Calculated properties

formula & space group & system & observed & method & remark & ω$_{max}$(Γ) [cm-1] \\
\hline
carbon dioxide & C2/c & - & CO2 (alpha-CO2 (cubic), Pa-3): highest zone-centre phonon 2344 cm⁻¹ (film, 65 K, infrared transmission spectroscopy) & optB88-vdW & without LO-TO splitting & 2361 \\
ZnAlPSe & R3m & - & - & hybrid DFT (HSE06) & without LO-TO splitting & 438 \\
AgSnF$_{6}$ & P$\bar{1}$ & +1.5% biaxial strain in the (001) plane & - & PET-OMAD-S (machine-learned potential) & without LO-TO splitting & 579 \\
In$_{5}$GaAsPSb$_{4}$ & Cm & - & - & DFT (r2SCAN) & without LO-TO splitting & 294 \\